* ordered In₀.₅Al₁.₅O₃ (Cm, #8): SevenNet-0 (machine-learned potential) (remark: without LO-TO splitting) ω_max(Γ) 775 cm⁻¹
* AgAl₂Ni (R3m, #160): EAM (force field) (remark: doubtful: it relaxed to a cell whose proportions differ from the given one's by over 8%; without LO-TO splitting) ω_max(Γ) 287 cm⁻¹
* ordered PtGe₀.₂₅Si₀.₇₅ (Pm, #6): PET-MAD-S 1.6 (machine-learned potential) (remark: without LO-TO splitting) ω_max(Γ) 376 cm⁻¹
* Cu₂O (Pn3̄m, #224), uniaxially strained by -1.5% along [111]: PET-MAD-S 1.6 (machine-learned potential) (remark: without LO-TO splitting) ω_max(Γ) 663 cm⁻¹ [observed: unstrained Cu2O (cuprite, Pn-3m): highest zone-centre phonon = 605 cm⁻¹ (single crystal, infrared reflectance with Kramers-Kronig transformation)]
* AgP₂ (P2₁/c, #14): SevenNet-0 (machine-learned potential) (remark: without LO-TO splitting) ω_max(Γ) 345 cm⁻¹
* fluorite-type H₂Lu (Fm3̄m, #225): SevenNet-l3i5 (machine-learned potential) (remark: without LO-TO splitting) ω_max(Γ) 1252 cm⁻¹ [observed: highest zone-centre phonon = 1200 cm⁻¹ (powder, Raman spectroscopy)]
* In2AlP2As (I-4m2): GGA-PBE (remark: without LO-TO splitting) ω_max(Γ) 387 cm⁻¹
* In (I41/amd): vdW-DF-cx (remark: without LO-TO splitting) ω_max(Γ) 118 cm⁻¹
* TiAsCl (P3m1): LDA (remark: without LO-TO splitting) ω_max(Γ) 326 cm⁻¹
* K2GeAs2 (Ibam): r²SCAN (remark: without LO-TO splitting) ω_max(Γ) 272 cm⁻¹
* CsCl-type AlRu, uniaxially strained by -1.2% along [110]: GGA-PBE (remark: without LO-TO splitting) ω_max(Γ) 320 cm⁻¹
* O₃Y₂ (R3̄c, #167): GGA-PBE (remark: without LO-TO splitting) ω_max(Γ) 565 cm⁻¹ [observed: O3Y2 (Ia-3): highest zone-centre phonon = 592 cm⁻¹ (powder, Raman)]
* CSW₄ (I4̄m2, #119): PET-MAD-S 1.6 (machine-learned potential) (remark: without LO-TO splitting) ω_max(Γ) 609 cm⁻¹
* Nb3CN2 (P-3m1): MACE-MPA-0 (machine-learned potential) (remark: without LO-TO splitting) ω_max(Γ) 544 cm⁻¹
* ordered Sn₀.₂₅Si₀.₇₅ (R3m, #160): GGA-PBE (remark: without LO-TO splitting) ω_max(Γ) 457 cm⁻¹
* Al₂InLa₂Sb (Imm2, #44): GGA-PBEsol (remark: without LO-TO splitting) ω_max(Γ) 351 cm⁻¹
* C, atomically thin sheet: AM05 (remark: without LO-TO splitting) ω_max(Γ) 1611 cm⁻¹
* GeHf2O6 (C2): MACE-MPA-0 (machine-learned potential) (remark: without LO-TO splitting) ω_max(Γ) 866 cm⁻¹
* Ge₂S₃Sn (P3m1, #156): GGA-PBE (remark: without LO-TO splitting) ω_max(Γ) 256 cm⁻¹
* Fe3CoPdCu (Amm2): PET-OMat-S (machine-learned potential) (remark: without LO-TO splitting) ω_max(Γ) 256 cm⁻¹
* cassiterite (O₂Sn), +3.6% (001) biaxial strain: GGA-PBEsol (remark: without LO-TO splitting) ω_max(Γ) 674 cm⁻¹ [observed: unstrained O2Sn (rutile, P42/mnm): highest zone-centre phonon = 779.5 cm⁻¹ (powder, 80 K, Raman spectroscopy)]
* Mn₃MoZn₄ (P4/mmm, #123): PET-OMat-S (machine-learned potential) (remark: without LO-TO splitting) ω_max(Γ) 261 cm⁻¹
* AgMo (P6̄m2, #187): GGA-PBEsol (remark: without LO-TO splitting) ω_max(Γ) 202 cm⁻¹
* InAlCdO4 (R3m): GGA-PBEsol (remark: without LO-TO splitting) ω_max(Γ) 672 cm⁻¹
* GePtZr (F4̄3m, #216): GGA-PBE (remark: without LO-TO splitting) ω_max(Γ) 203 cm⁻¹
* Se₃W (Pm3̄m, #221): r²SCAN (remark: without LO-TO splitting) ω_max(Γ) 230 cm⁻¹
* ordered Ge₀.₇₅Si₀.₂₅ (P4̄m2, #115), -3% (100) biaxial strain: rVV10 (remark: without LO-TO splitting) ω_max(Γ) 394 cm⁻¹
* ordered MgSi₀.₅Ge₀.₅O₃ (R3, #146): MACE-MPA-0 (machine-learned potential) (remark: without LO-TO splitting) ω_max(Γ) 712 cm⁻¹
* ordered Ba₀.₅Sr₀.₅NbO₃ (P4/mmm, #123): SevenNet-l3i5 (machine-learned potential) (remark: without LO-TO splitting) ω_max(Γ) 554 cm⁻¹
* PtRu2CoSi4 (Pm): SevenNet-0 (machine-learned potential) (remark: without LO-TO splitting) ω_max(Γ) 368 cm⁻¹
* B₃InN₃P (Pmm2, #25): PET-OMat-S+D3(BJ) (machine-learned potential) (remark: without LO-TO splitting) ω_max(Γ) 1456 cm⁻¹
* Ga2TeSe (P-3m1), +1.2% biaxial strain in the (0001) plane: PBE+D3(BJ) (remark: without LO-TO splitting) ω_max(Γ) 290 cm⁻¹